DFT results

| Crystal | Space group | Functional | Result | measured |
|---|---|---|---|---|
| Rb₂NaCrCl₆ | Fm-3m | r2SCAN with spin–orbit coupling | magnetic anisotropy energy density -0.0042 MJ/m³; magnetocrystalline anisotropy (MCA) -0.0066 meV per magnetic atom | - |
| C14H10O6U | C2/m | r2SCAN+rVV10 | modulus of elasticity in shear 7.3 GPa; Young's modulus E 19.1 GPa; negative ratio of transverse to axial strain 0.31; density 2.60 g cm⁻³; K 12.7 GPa; Ranganathan–Ostoja-Starzewski anisotropy index 6.2 | - |
| Mn₃Cr₃O₈ | C2/m | r2SCAN+U | Pugh's ratio B/G 2.95; longitudinal speed of sound 7.30 km s⁻¹; transverse acoustic velocity 3.53 km s⁻¹; mean sound velocity v_m 3.96 km s⁻¹; Debye temperature 533 K; lower limit of lattice thermal conductivity 1.6 W/(m·K) | - |
| La4Sb2TeS | Imma | r2SCAN+rVV10 | abs. cross section per particle volume (small sphere in water, 400–700 nm) 11 μm²/μm³; abs. cross section per particle volume (small sphere in water, 700–1350 nm) 15 μm²/μm³ | - |
| Sr4Ta2O9 | P-3c1 | r2SCAN meta-GGA | electron effective mass m* 0.66 m_e | - |
| CdBeTe₂ | Pmc2₁ | r2SCAN+rVV10 | m*_DOS (electrons) 0.52 m_e; N_c at 300 K 9.4e+18 cm⁻³; energy difference between the first and second conduction bands 0.13 eV; hole effective mass m_h* 0.46 m_e; hole density-of-states effective mass 0.67 m_e; N_v at 300 K 1.4e+19 cm⁻³ | - |
| LiGaCr₄Se₈ | F-43m | r2SCAN meta-GGA | mean Li Bader volume 3.6 Å3; mean Ga Bader volume 15.6 Å3; mean Cr Bader volume 10.7 Å3; mean Se Bader volume 29.2 Å3 | - |
| Na2GePoO6 | P-31c | HSE06 hybrid DFT | computed E_g^dir 2.96 eV; computed E_g (with SOC) 2.95 eV; computed SOC-corrected minimum direct gap 2.99 eV | - |
| TlDyCdCl6 | P-31c | r2SCAN+rVV10 | hole effective mass in the ab plane 1.9 m_e; effective hole mass along the crystallographic c axis 0.88 m_e | - |
| BaTi4(PO4)6 | R-3 | r2SCAN with spin–orbit coupling | spin-orbit-induced spin splitting in the valence band 0.00 meV; valence-band linear Rashba/Dresselhaus spin-splitting coefficient 0.00 eV Å; SOC-induced conduction-band spin splitting 0.00 meV; conduction-band spin-splitting coefficient α 0.00 eV Å | - |
| Pd₅Pt | C2/m | r2SCAN meta-GGA | elastic constant C44 56.0 GPa; elastic constant C55 53.1 GPa; elastic constant C66 67.8 GPa; elastic constant C15 21.7 GPa; elastic constant C25 -20.2 GPa; elastic constant C35 -2.0 GPa | - |
| CoSc₂IrO₈ | Cmmm | r2SCAN+U | principal EFG component V_zz at the Co site 5.36 ×10²¹ V/m²; η_Q(Co) 0.77; magnitude of the Co quadrupole coupling constant 54.4 MHz; position of the highest-frequency peak in the cobalt NQR spectrum 10.9 MHz; principal EFG component V_zz at the Sc site -1.87 ×10²¹ V/m²; η_Q(Sc) 0.47 | - |
| Zn5Ga4 | I4/mmm | r2SCAN meta-GGA | resistivity–mean free path product along the worst axis 7.83 ×10⁻¹⁶ Ω m² | - |
| Ru2VGe | P4/mmm | r2SCAN meta-GGA | electronic density of states at the Fermi level N(E_F) 0.36 per eV per atom | - |
| VCrIr₂ | P4/mmm | r2SCAN meta-GGA | average V Bader charge 1.26 e; average Cr Bader charge 0.92 e; average Ir Bader charge -1.09 e | - |
| La4Ag2InAl | R-3m | r2SCAN meta-GGA | mean La Bader volume 25.8 Å3; mean Ag Bader volume 29.8 Å3; mean In Bader volume 36.2 Å3; mean Al Bader volume 33.2 Å3 | - |
| NbNi₁₄Sn | P4/mmm | r2SCAN with spin–orbit coupling | orbital moment per Nb atom (M ∥ c) -0.004 μB; orbital magnetic moment of niobium with spins along the b axis -0.003 μB | - |
| Ti₈ON₇ | Fm-3m | r2SCAN meta-GGA | CIELAB lightness 88; CIE 1976 a* coordinate -2; b* 20; CIE 1976 a,b chroma 20 | - |
| Ni₂Al₂Si | Pmmn | r2SCAN meta-GGA | ω_p 5.81 eV; rms electron group velocity at E_F 7.40 ×10⁵ m/s; bulk resistivity × electron mean free path 11.4 ×10⁻¹⁶ Ω m²; minimum plasma frequency 4.28 eV; ħω_p (max) 6.59 eV; ρλ along the most favorable axis 8.96 ×10⁻¹⁶ Ω m² | - |
| CsTiBr₃ | C2/m | r2SCAN+U+rVV10 | modulus of elasticity in shear 7.5 GPa; Young's modulus E 19.8 GPa; negative ratio of transverse to axial strain 0.32; density 4.33 g cm⁻³; K 18.4 GPa; Ranganathan–Ostoja-Starzewski anisotropy index 3.1 | - |
| C18H20Au2N8 | P-1 | r2SCAN+rVV10 | average volume per atom 10 Å3/atom | volume = 10.69 Å³/atom (173 K, diffraction) |
| YMg₅ | P6/mmm | r2SCAN meta-GGA | abs. cross section per particle volume (small sphere in water, 400–700 nm) 14 μm²/μm³; abs. cross section per particle volume (small sphere in water, 700–1350 nm) 4.8 μm²/μm³ | - |
| sillenite Bi₁₂SiO₂₀ | - | r2SCAN meta-GGA | m*_DOS (electrons) 2.3 m_e; N_c at 300 K 8.5e+19 cm⁻³; energy difference between the first and second conduction bands 0.00 eV; hole effective mass m_h* 1.7 m_e; hole density-of-states effective mass 3.0 m_e; N_v at 300 K 1.3e+20 cm⁻³ | - |
| V(OH)F | P212121 | r2SCAN+U | electron occupation of the 3d subshell per vanadium atom 3.5; V 3d-band center vs. VBM (occupied states) -0.76 eV; electron occupation of the 2p subshell per oxygen atom 5.1; O 2p-band center vs. VBM (occupied states) -5.62 eV; electron occupation of the 1s subshell per hydrogen atom 0.3; H 1s-band center vs. VBM (occupied states) -8.41 eV | - |
| Mn₂SnS₄ | P2/m | r2SCAN meta-GGA | electron occupation of the 3d subshell per manganese atom 5.3; band center ε_3d − E_F of occupied Mn states -3.37 eV; electron occupation of the 5s subshell per tin atom 1.6; band center ε_5s − E_F of occupied Sn states -6.14 eV; electron occupation of the 5p subshell per tin atom 1.7; electron occupation of the 3p subshell per sulfur atom 4.8 | - |
| La₂Rh₆P | Fm-3m | r2SCAN meta-GGA | unscreened Drude plasma energy 4.28 eV; first (lowest) plasmon energy 11.71 eV; localized surface plasmon resonance quality factor −ε_1/ε_2 at 633 nm 0.00; solar absorptance of an opaque sample 46 %; T_lum (film thickness 10 nm) 32 %; mean imaginary part of the interband dielectric function from 800 to 2500 nm 25 | - |
| Mg₂CdTeSe₂ | Cmc2₁ | r2SCAN+rVV10 | electron effective mass m* 0.19 m_e | - |
| Ba3PtIn | C2/m | r2SCAN meta-GGA | average volume per atom 43 Å3/atom | - |
| Ba₃SnS₄ | Pm-3m | r2SCAN+rVV10 | computed E_g^dir 1.09 eV; computed E_g (with SOC) 0.78 eV | - |
| AgBiCo₂F₈ | Cmmm | r2SCAN+U | principal EFG component V_zz at the Co site -9.46 ×10²¹ V/m²; η_Q(Co) 0.16; magnitude of the Co quadrupole coupling constant 96.1 MHz; position of the highest-frequency peak in the cobalt NQR spectrum 20.5 MHz | - |
| Fe₂Sc₂O₇ | Fd-3m | r2SCAN+U | CIELAB lightness 50; CIE 1976 a* coordinate 4; b* -12; CIE 1976 a,b chroma 12 | - |
| Hf₂TiNiPd₃As₄ | Pm | r2SCAN meta-GGA | mean Hf Bader volume 13.6 Å3; mean Ti Bader volume 10.4 Å3; mean Ni Bader volume 13.2 Å3; mean Pd Bader volume 18.0 Å3; mean As Bader volume 20.4 Å3 | - |